Calculated properties

TPSS predicts that NaAs [P2_12_12_1] (at 2 GPa) has a mh* (harmonic average over directions) of 0.634 m0.
WC predicts that KNaBiNbO6 [Pmmm] (remark: doubtful) has an average DOS within approximately ±0.2 eV of the Fermi level of 0.103 states/eV per atom.
AM05 gives CuFe2S4 [Fd-3m] (at 1.5 GPa) a theoretical band gap of 0.0 eV.
DFT (PBE) gives HfZrTi2Mo2N6 [Pm] (+1% biaxial strain in the (001) plane) a mean atomic volume of 11 Å³/atom.
vdW-DF-cx predicts that PbSrHfSnO6 [Pmmm] (at 9 GPa) (remark: doubtful) has a me* of 0.51 m0.
DFT (PBE) gives Zr2VRe3 [P6_3/mmc] a lattice parameter a of 5.304 Å and a lattice parameter c of 8.509 Å.
DFT (PBE) predicts that L10 PtZn [P4/mmm] has a lattice parameter a of 2.875 Å, a theoretical density of 14.79 g/cm^3, a nearest-neighbor distance averaged over all atoms of 2.695 Å, a smallest first-neighbour distance of platinum of 2.695 Å and a longest Pt–X distance (X = first-shell neighbor) of 2.875 Å. Experiment gives PtZn (P4/mmm) a = 2.864, c = 3.51 Å (diffraction).
DFT (PBE) predicts that Fe3Pt2Ni5 [C2/m] (+3% biaxial strain in the (001) plane) (remark: doubtful) has a net magnetic moment μ of 1.2 Bohr magnetons per atom.
DFT (r2SCAN) predicts that Zr2CH [R-3m] has a theoretical band gap of 0.0 eV.
PET-OMAD-S (machine-learned potential) predicts that w-BN [P63mc] (-1.2% biaxial strain in the (0001) plane) (remark: without LO-TO splitting) has a highest Γ-point phonon frequency of 1144 cm⁻¹. Measurements on unstrained BN (hexagonal, P63/mmc) find a highest zone-centre phonon of 1370 cm⁻¹ (Lorentz oscillator parameters from literature infrared data).
DFT (PBE) predicts that Ba4CdO5 [I4/mmm] has a mean atomic volume of 21 Å³/atom.
MACE-MPA-0 (machine-learned potential) predicts that Mg2SnGeO6 [R3] (-1% biaxial strain in the (11-20) plane) has a mean atomic volume of 11 Å³/atom.
PET-OMat-S (machine-learned potential) predicts that WGeSi [I4mm] (at 3 GPa) has a lowest ω_opt(Γ) (< 0 if imaginary) of 180.0 cm⁻¹.
vdW-DF predicts that LaPb2NbO6 [Amm2] has a mh* (harmonic average over directions) of 0.957 m0.
DFT (PBE) gives TaVS5 [I4mm] a mean atomic volume of 32 Å³/atom.
DFT (r2SCAN) predicts that PdNi3Si4 [Pm] (+3.6% uniaxial strain along [001], other dimensions held) (remark: doubtful) has an energy relative to the unstrained structure of 12.01 meV atom⁻¹.
PET-OMat-S (machine-learned potential) predicts that Ni3WO6 [R3] has an elastic stiffness c44 of 74.89 GPa, a νH of 0.296, a longitudinal acoustic velocity (polycrystalline average) of 6.112 km s⁻¹, a polycrystalline shear wave velocity of 3.292 km s⁻¹ and an elastic Debye temperature θD of 496.5 K.
PET-OMAD-S (machine-learned potential) gives cubic SrTiO3 (+2% uniaxial strain along [001]) (remark: without LO-TO splitting) a highest Γ-point phonon frequency of 519 cm⁻¹. Experiment gives unstrained SrTiO3 (cubic perovskite, Pm-3m) a highest zone-centre phonon of 544 cm⁻¹ (single crystal, 300 K, infrared ellipsometry).
DFT (PBEsol) predicts that TaWO4 [Cmmm] (remark: doubtful) has an average DOS within approximately ±0.2 eV of the Fermi level of 0.424 states/eV per atom.
rev-vdW-DF2 gives TiMoTe4 [C2/m] (+2% uniaxial strain along [010]) an average DOS within approximately ±0.4 eV of the Fermi level of 0.731 states/eV per atom, an energy relative to the unstrained structure of 2.813 meV atom⁻¹ and an applied uniaxial stress (σ > 0 for tension) of 1.672 GPa.
DFT (PBEsol) gives AgCuO [Cmcm] (-3% biaxial strain in the (100) plane) a me* of 4.18 m0.
DFT (PBEsol) predicts that Pd2Ni2SiGe3 [Pm] (-2% biaxial strain in the (001) plane) has a mean atomic volume of 14 Å³/atom.
PET-MAD-S 1.6 (machine-learned potential) gives In3Al2PSb4 [R3m] a mean atomic volume of 31 Å³/atom.
DFT (PBEsol) gives ZrGeO4 [I-4m2] (+1.5% biaxial strain in the (110) plane) a mean atomic volume of 13 Å³/atom. Experiment gives unstrained ZrGeO4 (I41/a) a volume of 10.41 Å³/atom (diffraction).